Calculations on Ir$_{2}$Rh$_{3}$Pt$_{2}$ (#12) with r²SCAN yield an E$_{form}$ of 0.00 eV per atom.

With SOGGA, we obtain for RhCo$_{3}$Pt$_{2}$ (#164) (remark: doubtful: it includes the strain energy of another functional's geometry) an E$_{form}$ of 0.04 eV per atom.

Calculations on ordered Ba$_{0.75}$Sr$_{0.25}$SbH (#1) with LDA (remark: doubtful: it includes the strain energy of another functional's geometry) yield an E$_{form}$ of -0.77 eV per atom.

With PBEsol, we obtain for Co$_{5}$NiB$_{2}$ (#5) (remark: doubtful: the cell's symmetry or starting geometry may have kept it from a lower structure) an E$_{form}$ of -0.20 eV per atom.

With LDA, we obtain for RhZn$_{2}$Ga (#194) (remark: doubtful: it includes the strain energy of another functional's geometry) an E$_{form}$ of -0.33 eV per atom.

With LDA, we obtain for MgNi$_{2}$P$_{2}$ (#139) (remark: doubtful: it includes the strain energy of another functional's geometry) an E$_{form}$ of -0.65 eV per atom.

Calculations on ZnAs2 (P43212) with PBEsol yield an E$_{form}$ of -0.10 eV per atom. When ZnAs2 (P21/c) is measured, the formation enthalpy is -73.61 kJ/mol (emf of a molten-salt cell).

Calculations on tin monocarbide (SnC) (#166) with LDA yield an E$_{form}$ of 0.85 eV per atom.

Calculations on HfRe$_{2}$S$_{3}$Se$_{2}$Te (#8) with LDA (remark: doubtful: it includes the strain energy of another functional's geometry) yield an E$_{form}$ of -0.74 eV per atom.

Calculations on K5LiSb2 (R-3m) with SG4 (remark: doubtful: it includes the strain energy of another functional's geometry) yield an E$_{form}$ of -0.36 eV per atom.

With r2SCAN+SOC, we obtain for InAuAs2 (C2/m) (remark: doubtful: it includes the strain energy of another functional's geometry) an E$_{form}$ of -0.17 eV per atom.

With LAK, we obtain for ordered Ge$_{0.2}$Si$_{0.8}$ (#141) (remark: doubtful: it includes the strain energy of another functional's geometry) an E$_{form}$ of 0.02 eV per atom.

Calculations on corundum-type indium sesquioxide (#167) with LDA (remark: doubtful: it includes the strain energy of another functional's geometry) yield an E$_{form}$ of -1.90 eV per atom. Experiment gives it a formation enthalpy of -925.92 kJ/mol (α, 298 K).

Calculations on Ba2Na2SeSF2 (Imma) with PET-MAD-S 1.6 (machine-learned potential) yield an E$_{form}$ of -2.67 eV per atom.

With rev-vdW-DF2, we obtain for HfSnS$_{2}$SeTe (#1) an E$_{form}$ of -0.83 eV per atom.

Calculations on Sr3Mg3In8 (Immm) with HSE06 yield an E$_{form}$ of -0.39 eV per atom.